DFT results

Calculations on B1 NaH with r2SCAN0 yield a theoretical bandgap of 5.97 eV.
Calculations on montebrasite (LiAl(PO$_{4}$)(OH)) with B3LYP (remark: of the electrons alone, at long wavelengths) yield a refractive index of 1.60 and a birefringence magnitude of 0.0288. Experimentally, LiAl(PO4)(OH) (P-1) has a refractive index of 1.623 (montebrasite, at 589 nm, middle principal value).
With hybrid DFT (HSE06), we obtain for half-Heusler HfPtSn a formation energy per atom of -1.16 eV per atom.
With r2SCAN+D4, we obtain for cubic Au$_{2}$HfAl (No. 225) a unit-cell parameter a of 6.556 Å. Experimentally, it has a = 6.55 Å (Cu2AlMn type, from two-phase alloy of this nominal composition, X-ray powder diffraction).
With vdW-DF3-opt2, we obtain for tetrahedrite Cu$_{12}$Sb$_{4}$S$_{13}$ a unit-cell parameter a of 10.300 Å. In the lab, it shows a = 10.327 Å (tetrahedrite, 298 K, X-ray diffraction).
Calculations on orthorhombic Ag$_{2}$SO$_{4}$ (No. 70) with HSEsol yield a theoretical bandgap of 2.97 eV. Experimentally, it has a band gap of 3.86 eV (orthorhombic, powder, 300 K, UV-vis-NIR diffuse reflectance).
With BEEF-vdW, we obtain for CsCl-type LuPd (No. 221) a magnetic moment of 0.00 μB/atom.
With PBE0, we obtain for orthorhombic NiSO$_{4}$ (No. 63) a unit-cell parameter a of 5.153 Å, a b of 7.897 Å and a lattice parameter c of 6.384 Å. Measurements on it find a = 5.155, b = 7.842, c = 6.338 Å (diffraction, on the paper's own axes).
With r2SCANh, we obtain for ottemannite Sn2S3 (Pnma) a unit-cell parameter a of 9.166 Å, a b of 3.747 Å and a lattice parameter c of 14.485 Å. Measurements on it find a = 8.864, b = 3.747, c = 14.02 Å (diffraction, on the paper's own axes).
Calculations on monoclinic Tl$_{2}$Hg$_{3}$Te$_{4}$ (No. 15) with DFT (PBE) yield a mean atomic volume of 35.5 A^3/atom. When Tl2Hg3Te4 (C2/c) is measured, the volume is 31.42 Å³/atom (293 K, diffraction).
Calculations on orthorhombic Cs$_{2}$ZnGe$_{3}$Te$_{8}$ (No. 19) (based on the r²SCAN-rVV10 crystal structure) with G0W0 from r2SCAN, plus r2SCAN's shift by spin-orbit coupling yield a theoretical minimum direct band gap of 1.33 eV. Measurements on it find a band gap of 1.07 eV (orthorhombic).
Calculations on cubic GdAs (No. 225) with RPBE yield a formation energy per atom of -1.48 eV per atom. In experiments on GdAs (Fm-3m), the formation enthalpy is -74.4 kcal/mol (NaCl structure).
Calculations on ScOs2 (P63/mmc) with LAK yield a formation energy per atom of -0.46 eV per atom.
Calculations on NbIr (P4/mmm) with RPBE yield a mean atomic volume of 16.3 A^3/atom. As measured, it has a volume of 15.68 Å³/atom (diffraction).
Calculations on cubic ZnSe (single point on the r2SCAN geometry) with QSGW yield a theoretical minimum direct band gap of 3.36 eV. In experiments on ZnSe (F-43m), the band gap is 2.67 eV (zincblende).
Calculations on TbN (Fm-3m) with revPBE yield an isotropic shear modulus of 116 GPa, an isotropic modulus of elasticity E of 278 GPa, an isotropic Poisson's ratio of 0.195, an elastic modulus C$_{11}$ of 306 GPa, an elastic modulus C$_{12}$ of 74.9 GPa and an elastic modulus C$_{13}$ of 74.9 GPa.